First-principles data

Crystal & Symmetry & Case & Functional & Remark & Calculated direct gap Eg,dir [eV] & experiment \\
\hline
rhombohedral GaAlPSb & R3m, no. 160 & - & GW (G0W0 from PBE) & - & 0.952 & - \\
InGa2Al3N6 & Cm & +2.25% shear strain between [010] and [100] & PBE & - & 1.981 & - \\
rhombohedral YIn₃O₆ & R3, no. 146 & - & LDA & - & 2.036 & - \\
rhombohedral InGaPAs & R3m, no. 160 & - & r²SCAN & - & 0.739 & - \\
ZnO & F-43m & - & PBEsol0 & - & 2.551 & band gap = 3.27 eV (zinc blende) \\
tetragonal PbTiO₃ & - & - & PBE & - & 2.152 & - \\
ordered In₀.₅Ga₀.₅Se & - & 2D form, biaxial in-plane strain ε = +1% & HSE06 & - & 2.452 & - \\
HfZrSi2O8 & I-4m2 & +2.4% uniaxial strain along [100], other dimensions held & TASK & - & 6.052 & - \\
monoclinic ordered WSe₁.₇₅Te₀.₂₅ & Pm, no. 6 & -1.6% (001) biaxial strain & HSE06@PBE & - & 1.472 & - \\
monoclinic InB₅N₆ & Cm, no. 8 & - & HSE06@PBE & - & 1.963 & - \\
rhombohedral InTe & R3m, no. 160 & - & LDA & - & 0.163 & InTe (tetragonal TlSe-type, I4/mcm): band gap = 0.4 eV (77 K, scanning tunnelling spectroscopy) \\
SiGe5N8 & Pm & -1% biaxial strain in the (010) plane & HSE06@PBE & - & 4.243 & - \\
trigonal AsGaN₂ & P3m1, no. 156 & - & PBEsol & doubtful: the gap is so narrow that the bands may be crossed or inverted & 0.564 & - \\
tetragonal Hf₂PtNiGe₂ & P4̄m2, no. 115 & under biaxial strain of +2% in the (001) plane, other dimensions fixed & PW91 & - & 0.603 & - \\
HfZrO4 & Pc & -2.4% uniaxial strain along [001] & PBE & - & 4.201 & - \\
orthorhombic Ba₂SrTi₃O₉ & Amm2, no. 38 & - & PBE0 & - & 4.563 & - \\
In3GaO6 & R3 & -2% biaxial strain in the (0001) plane & HSE06@PBE & - & 2.802 & - \\
Cs2SiSe3 & C2/m & +1.8% shear strain between [001] and [010] & HSE06 & - & 3.251 & - \\
tetragonal ordered AlP₀.₈Sb₀.₂ & I4̄, no. 82 & - & PBEsol & - & 1.550 & - \\
orthorhombic Cd₄STe₂Se & Pmm2, no. 25 & - & HSE06 & - & 1.035 & - \\
monoclinic ZnGeN₂ & P2₁/c, no. 14 & - & PBE & - & 1.460 & ZnGeN2 (orthorhombic, Pna21): band gap = 3.3 eV (direct) \\
orthorhombic LaTaN₂F₂ & Cmc2₁, no. 36 & - & PBE & - & 2.680 & - \\
MoSeTe & R3m & - & HSE06@PBE & - & 1.797 & - \\
monoclinic ordered WSe₁.₂₅Te₀.₇₅ & Cm, no. 8 & under biaxial strain of +2.4% in the (100) plane, other dimensions fixed & PBE+D3(BJ) & - & 0.966 & - \\